DFT results

NaLaTi<sub>2</sub>O<sub>6</sub> in R3, rhombohedral was studied in HSE12s (remark: doubtful), where its theoretical E<sub>g</sub> equals 3.97 eV.

Within HSE06, La6IrO12 in R-3 (+1.6% uniaxial strain along [0001]) is found to have a magnetization M of 0.16 μB/atom.

ordered Nb<sub>2</sub>Te<sub>0.5</sub>Se<sub>0.5</sub> in Imma, orthorhombic was studied in SCAN+rVV10, where its heat of formation equals -0.45 eV per atom.

Within PBEsol, Ir<sub>2</sub>Au in I4/mmm, tetragonal is found to have a Debye temperature Θ<sub>D</sub> from the average sound velocity of 300.5 K.

MgCdSi<sub>2</sub>SbP<sub>3</sub> in P1, triclinic was studied in PET-OMat-S (machine-learned potential), where its volume per atom equals 23.5 Å^3/atom.

Within MACE-MPA-0 (machine-learned potential), Hf3TiIr4 in Imm2 (-1% biaxial strain in the (100) plane) is found to have an energy relative to the unstrained structure of 3.134 meV atom⁻¹ and a mean in-plane normal stress in the tension-positive convention of -2.845 GPa.

Within SOGGA, Ni5SbTe2 in I4/mmm (remark: doubtful: it includes the strain energy of another functional's geometry) is found to have a heat of formation of -0.21 eV per atom.

Measurements on Na3PS4 (P-421c) find a highest zone-centre phonon of 570 cm⁻¹ (powder, 100 K, Raman). Na<sub>3</sub>PS<sub>4</sub> in Pmn2<sub>1</sub>, orthorhombic was studied in HSE06 (remark: without LO-TO splitting), where its top zone-centre optical mode equals 574 cm-1.

Within PBEsol, GaAl3SbAs3 in R3m (-3.6% uniaxial strain along [1-100], other dimensions held) is found to have a lowest ω<sub>opt</sub>(Γ) (< 0 if imaginary) of 39.85 cm-1.

Within MACE-MPA-0 (machine-learned potential), Zr4NiCu in P4/mmm is found to have a heat of formation of -0.21 eV per atom.

Within PBEsol, AgSbTe in C2/c, monoclinic is found to have a G<sub>VRH</sub> of 20.80 GPa, a VRH Young's modulus of 52.62 GPa, a Poisson's ratio (Voigt–Reuss–Hill average) of 0.265, a polycrystalline P-wave velocity of 2.965 km s⁻¹, a v<sub>t</sub> (polycrystal) of 1.677 km s⁻¹ and a Debye temperature Θ<sub>D</sub> from the average sound velocity of 185.7 K.

CdHgZn<sub>2</sub>Te<sub>4</sub> in P3m1, trigonal was studied in PBEsol, where its G<sub>VRH</sub> equals 17.24 GPa, its VRH Young's modulus equals 45.82 GPa, its single-crystal elastic constant C11 equals 66.89 GPa, its single-crystal elastic constant C12 equals 33.91 GPa and its single-crystal elastic constant C13 equals 28.44 GPa.

Within LDA (VWN), Ta2Mo2CN3 in Pm is found to have a theoretical E<sub>g</sub> of 0.00 eV.

Within HSE06+D3(BJ), AlS in R-3m, rhombohedral is found to have a volume per atom of 20.9 Å^3/atom.

Within HSE06, NiSe<sub>6</sub>Br<sub>2</sub> in P-1, triclinic (on the lattice of PdSe6Br2) is found to have a theoretical direct band gap of 1.820 eV.

YLu<sub>3</sub>Co<sub>4</sub> in Cm, monoclinic was studied in PBEsol, where its polycrystalline P-wave velocity equals 3.756 km s⁻¹, its v<sub>t</sub> (polycrystal) equals 1.967 km s⁻¹ and its Debye temperature Θ<sub>D</sub> from the average sound velocity equals 249.3 K.

Within PBEsol, MgBeGe<sub>2</sub>AsP<sub>3</sub> in P1, triclinic is found to have a volume per atom of 20.1 Å^3/atom.

Within PBEsol, ZrRhAs in F-43m, cubic is found to have a theoretical direct band gap of 1.413 eV.

Nb<sub>2</sub>OsNiSn<sub>2</sub> in I-42d, tetragonal was studied in TPSSh, where its theoretical direct band gap equals 0.926 eV.

Within r2SCAN, Ag<sub>2</sub>CdSiSe<sub>3</sub>Te in Cm, monoclinic is found to have an average electron effective mass of 0.11 m_0.

L10 VPt (+1% uniaxial strain along [001]) was studied in optB88-vdW (remark: without LO-TO splitting), where its top zone-centre optical mode equals 216 cm-1.

Within WC, Al<sub>2</sub>BP<sub>3</sub> in P3m1, trigonal (+3% uniaxial strain along [0001]) is found to have an energy relative to the unstrained structure of 10.12 meV atom⁻¹ and a uniaxial tensile stress (negative in compression) of 6.166 GPa.

CdSn<sub>2</sub>Se<sub>2</sub>Te in P3m1, trigonal (+1.5% biaxial strain in the (0001) plane) was studied in MS2, where its mean density of states in a window of roughly ±0.2 eV centred on E<sub>F</sub> equals 0.022 states/eV per atom.

V4SiSnC2 in P-6m2 (on the lattice of V4GaSnC2) was studied in r2SCAN, where its lowest ω<sub>opt</sub>(Γ) (< 0 if imaginary) equals 79.65 cm-1.

Within MACE-MPA-0 (machine-learned potential), MoRu<sub>3</sub> in P6<sub>3</sub>/mmc, hexagonal is found to have a heat of formation of -0.06 eV per atom.

Co<sub>3</sub>NiSi<sub>8</sub> in Pm-3m, cubic (+1.5% biaxial strain in the (110) plane) was studied in r2SCAN, where its electron-phonon coupling constant λ equals 0.311 and its mean free path l<sub>e</sub> of conduction electrons at 300 K equals 14.51 nm.

Hf<sub>2</sub>TaWC<sub>4</sub> in Cmmm, orthorhombic was studied in PET-OMat-S (machine-learned potential), where its volume per atom equals 11.6 Å^3/atom.

Sn4SiGe5 in Imm2 (-3% biaxial strain in the (010) plane) was studied in HSE06, where its theoretical E<sub>g</sub> equals 0.00 eV.

Within SevenNet-0 (machine-learned potential), NaLiSeO4 in I-4 is found to have a lowest ω<sub>opt</sub>(Γ) (< 0 if imaginary) of 117.1 cm-1.

Cd<sub>2</sub>SnPbPSb<sub>3</sub> in P1, triclinic was studied in PET-OMAD-S (machine-learned potential), where its volume per atom equals 32.3 Å^3/atom.

Within AM05, Ni3Si in P63/mmc is found to have a mean density of states in a window of roughly ±0.2 eV centred on E<sub>F</sub> of 0.590 states/eV per atom and an energy relative to the Pm-3m phase of 28.28 meV atom⁻¹.

KHBr2 in I4/mcm was studied in r2SCAN+D3(BJ) (remark: without LO-TO splitting), where its top zone-centre optical mode equals 883 cm-1.